Calculated properties

When Zr4Pd3PtIn8 (No. 139) is calculated with PET-OMat-S (machine-learned potential), the mean atomic volume is 20 Å^3/atom.

We ran PET-MAD-S 1.6 (machine-learned potential) on ordered SnS0.5Te0.5 (No. 26) and found that its mean atomic volume is 30 Å^3/atom.

We ran MACE-MPA-0 (machine-learned potential) on NbCr6Sn3Ge3 (No. 156) and found that its mean atomic volume is 15 Å^3/atom.

We ran PBEsol on TaCoAl2 (No. 123) and found that its mean atomic volume is 14 Å^3/atom.

We ran PBEsol on Ti3Bi (No. 140) and found that its mean atomic volume is 19 Å^3/atom.

When PtCo8 (No. 139) is calculated with PBEsol, the mean atomic volume is 11 Å^3/atom.

We ran r2SCAN on MoRu2Ni2 (No. 107) and found that its mean atomic volume is 13 Å^3/atom.

When Ti2Pt3Ni3 (No. 47) is calculated with MACE-MPA-0 (machine-learned potential), the mean atomic volume is 14 Å^3/atom.

We ran r2SCAN on V4MoSn (No. 38) and found that its mean atomic volume is 15 Å^3/atom.

When LaAuZn2In (No. 119) is calculated with r2SCAN, the mean atomic volume is 21 Å^3/atom.

We ran TM on ordered Cd0.5Hg0.5S (No. 65) and found that its mean atomic volume is 27 Å^3/atom.

When RuRh5Al6 (No. 71) is calculated with PET-OMat-S (machine-learned potential), the mean atomic volume is 13 Å^3/atom.

When Pb2Sn4S3Se3 (No. 164) is calculated with r2SCAN, the mean atomic volume is 27 Å^3/atom.

When Fe2Ru3CoAl6 (No. 38) is calculated with PBEsol, the mean atomic volume is 12 Å^3/atom.

When Ti5IrGa2 (I4/mmm) is calculated with PBEsol, the mean atomic volume is 15 Å^3/atom.

We ran PBEsol on ErNi3Si2 (No. 191) and found that its mean atomic volume is 13 Å^3/atom.

We ran r2SCAN+rVV10 on La2SnPbO2 (No. 99) and found that its mean atomic volume is 24 Å^3/atom.

As measured, Sr2MnO3Cl (P4/nmm) has a volume of 15.54 Å³/atom (diffraction). We ran PET-OMat-S (machine-learned potential) on Sr2MnO3Cl (No. 129) and found that its mean atomic volume is 16 Å^3/atom.

We ran rev-vdW-DF2 on Bi2SeTe2 (No. 12) and found that its mean atomic volume is 33 Å^3/atom.

We ran N12 on Cd2Zn3TeSSe3 (Pm) and found that its mean atomic volume is 25 Å^3/atom.

When Cu3AgZn2Sn2S8 (No. 1) is calculated with PET-OMat-S (machine-learned potential), the mean atomic volume is 21 Å^3/atom.

When RbLiH2Br4 (No. 23) is calculated with HSE06, the mean atomic volume is 29 Å^3/atom.

We ran PBEsol on Sr2CuO2ClI (No. 107) and found that its mean atomic volume is 20 Å^3/atom.

We ran PBEsol on ZrVNi4Ga2 (No. 123) and found that its mean atomic volume is 13 Å^3/atom.

We ran PET-OMat-S (machine-learned potential) on Ge5SSe3Te (R3m) and found that its mean atomic volume is 24 Å^3/atom.

We ran MS2 on ordered Mg0.5Zn0.5Pt3 (No. 225) and found that its mean atomic volume is 15 Å^3/atom.

When RuAl8 (No. 139) is calculated with PBEsol, the mean atomic volume is 15 Å^3/atom.

When Ca3Ag3As2Sb (P-62m) is calculated with r2SCAN+rVV10, the mean atomic volume is 22 Å^3/atom.

Measurements on PbBi2S4 (Pnma) find a volume of 24.86 Å³/atom (diffraction). When PbBi2S4 (No. 166) is calculated with r2SCAN+rVV10, the mean atomic volume is 26 Å^3/atom.

When CaMgIn (No. 129) is calculated with MACE-MPA-0 (machine-learned potential), the mean atomic volume is 29 Å^3/atom.

We ran r2SCAN on AgAuC2N2S2 (No. 9) and found that its mean atomic volume is 19 Å^3/atom.

We ran SevenNet-l3i5 (machine-learned potential) on Ta4HfV3C6 (No. 1) and found that its mean atomic volume is 12 Å^3/atom.